First-principles data

1. antifluorite Mg$_{2}$Sn, at 1 GPa: DFT (PBE) atomic volume 25.7 Å^3/atom; vs expt.: Mg2Sn (Fm-3m) at ambient pressure: volume = 25.80 Å³/atom (diffraction)
2. beta-quartz SiO$_{2}$, -1.5% biaxial strain in the (11-20) plane: non-SCC DFTB (tight binding) atomic volume 12.8 Å^3/atom; vs expt.: unstrained SiO2 (P6222): volume = 13.23 Å³/atom (diffraction)
3. Si$_{11}$C (space group Pm): MACE-MPA-0 (machine-learned potential) atomic volume 18.7 Å^3/atom
4. Co2Pt3Si10 (space group I4/mmm): PET-MAD-S 1.6 (machine-learned potential) atomic volume 14.5 Å^3/atom
5. Y3TlZnP4 (space group P-43m), +1.6% biaxial strain in the (001) plane: WC atomic volume 29.6 Å^3/atom
6. Hg$_{8}$SSe$_{4}$Te$_{3}$ (space group P3m1): DFT (PBE) atomic volume 32.6 Å^3/atom
7. SrCuMnF$_{7}$ (space group C2): PBE+U atomic volume 13.3 Å^3/atom
8. CsGaO$_{2}$ (space group Fd$\bar{3}$m), at 5 GPa: r2SCAN meta-GGA atomic volume 17.8 Å^3/atom
9. monoclinic InGaAl₂As₂Sb₂ (space group Cc): DFT (PBE) atomic volume 28.1 Å^3/atom
10. Pb5STe4 (space group I4/mmm), -1% biaxial strain in the (001) plane: AM05 atomic volume 32.1 Å^3/atom
11. Ga$_{2}$TeS (space group Ima2), +0.75% biaxial strain in the (001) plane: PET-OMat-S (machine-learned potential) atomic volume 26.6 Å^3/atom
12. Ba$_{2}$VNbO$_{6}$ (space group P4/mmm), +1.5% uniaxial strain along [001]: DFT (PBEsol) atomic volume 13.1 Å^3/atom
13. NaCl-type ScS, +3% biaxial strain in the (111) plane: DFT (PBEsol) atomic volume 17.5 Å^3/atom; vs expt.: unstrained ScS (Fm-3m): volume = 17.23 Å³/atom (diffraction)
14. CsAgO (space group I4/mmm), started as I4/m: MACE-MPA-0 (machine-learned potential) atomic volume 28.2 Å^3/atom; vs expt.: volume = 26.96 Å³/atom (diffraction)
15. PbTi$_{2}$SiO$_{8}$ (space group P3m1), at 4 GPa: DFT-LDA atomic volume 22.4 Å^3/atom
16. PbSiS3 (space group R3c): PET-OMat-S (machine-learned potential) atomic volume 28.9 Å^3/atom
17. Ga2AlSb3 (space group Cm): DFT (PBE) atomic volume 30.1 Å^3/atom
18. ZrTi$_{3}$O$_{8}$ (space group Cm), +3% uniaxial strain along [100]: PET-MAD-S 1.6+D3(BJ) (machine-learned potential) atomic volume 12.1 Å^3/atom
19. rhombohedral BaTiO$_{3}$ (space group R3m), -0.8% biaxial strain in the (10-10) plane: rigid-ion Morse (force field) atomic volume 12.7 Å^3/atom; vs expt.: unstrained BaTiO3 (R3m): volume = 12.85 Å³/atom (diffraction)
20. La2ZnSiO6 (space group P4/mmm): SevenNet-l3i5 (machine-learned potential) atomic volume 11.5 Å^3/atom
21. TiNbCN (space group R3m): DFT (PBEsol) atomic volume 10.2 Å^3/atom
22. Zn$_{2}$Hg$_{2}$S$_{2}$TeSe (space group Pm), -0.5% biaxial strain in the (001) plane: DFT (PBE) atomic volume 26.6 Å^3/atom
23. Nb$_{3}$W$_{3}$C$_{4}$ (space group P4mm), at 2.5 GPa: r2SCAN meta-GGA atomic volume 12.1 Å^3/atom
24. c-BN, +3% biaxial strain in the (111) plane: DFT (PBEsol) atomic volume 6.2 Å^3/atom; vs expt.: unstrained BN (F-43m): volume = 5.91 Å³/atom (diffraction)
25. PtRu$_{2}$GaAl$_{2}$ (space group Cmmm), at 5 GPa: PET-OMat-S (machine-learned potential) atomic volume 13.6 Å^3/atom
26. 3R-MoSSe, +3% uniaxial strain along [11-20]: SevenNet-l3i5+D3(BJ) (machine-learned potential) atomic volume 18.5 Å^3/atom
27. PdNiZnAg (space group Cm): DFT (PBE) atomic volume 14.5 Å^3/atom
28. MnZnSb2O7 (space group C2), +1.6% uniaxial strain along [010]: r2SCAN meta-GGA atomic volume 14.3 Å^3/atom
29. Sr$_{2}$HfTiO$_{6}$ (space group P4/mmm), at 6 GPa: MACE-MPA-0 (machine-learned potential) atomic volume 12.8 Å^3/atom
30. Zr$_{2}$NbV$_{2}$Re (space group C2/m), -1.5% biaxial strain in the (010) plane: DFT (PBEsol) atomic volume 16.9 Å^3/atom
31. W3Mo2 (space group C2/m), +1% biaxial strain in the (010) plane: DFT (PBE) atomic volume 16.2 Å^3/atom
32. NaMo6Se8 (space group R-3), +1.2% biaxial strain in the (0001) plane: GFN1-xTB (tight binding) atomic volume 20.6 Å^3/atom; vs expt.: unstrained NaMo6Se8 (R-3): volume = 20.66 Å³/atom (300 K, diffraction)